First-principles data

Task: estimate the r²SCAN result for pyrochlore Y2Ge2O7 in Fd-3m.
Answer: BTE-calculated LTC along the a axis at 300 K using r2SCAN 7.80 W m-1 K-1, phonon thermal conductivity along b at 300 K from r²SCAN Boltzmann transport calculations 7.80 W m-1 K-1, c-axis phonon thermal conductivity κ$_{ph}$ at T = 300 K (Boltzmann transport equation, r²SCAN meta-GGA) 7.80 W m-1 K-1, phonon mean free path at 50% cumulative lattice thermal conductivity at 300 K (BTE, r2SCAN) 59.1 nm, directionally averaged lattice thermal conductivity κ$_l$ at 300 K for a monoisotopic composition (Peierls–Boltzmann equation, r2SCAN) 7.85 W m-1 K-1 and four-phonon scattering fraction for heat-carrying modes at 300 K from the Boltzmann transport equation with r2SCAN 6.0 %

Q: What does r²SCAN+rVV10 give for cubic spinel AgIn$_5$S$_8$ in F$\bar{4}$3m?
A: The BTE-calculated LTC along the a axis at 300 K using r2SCAN is 2.45 W m-1 K-1, the phonon thermal conductivity along b at 300 K from r²SCAN Boltzmann transport calculations is 2.45 W m-1 K-1, the c-axis phonon thermal conductivity κ$_{ph}$ at T = 300 K (Boltzmann transport equation, r²SCAN meta-GGA) is 2.45 W m-1 K-1, the phonon mean free path at 50% cumulative lattice thermal conductivity at 300 K (BTE, r2SCAN) is 61.7 nm, the directionally averaged lattice thermal conductivity κ$_l$ at 300 K for a monoisotopic composition (Peierls–Boltzmann equation, r2SCAN) is 2.46 W m-1 K-1 and the four-phonon scattering fraction for heat-carrying modes at 300 K from the Boltzmann transport equation with r2SCAN is 10.7 %.
Experimentally, AgIn5S8 (alloy, Fd-3m) has a thermal conductivity of 2.6 W/(m K) (300 K, absolute steady-state method).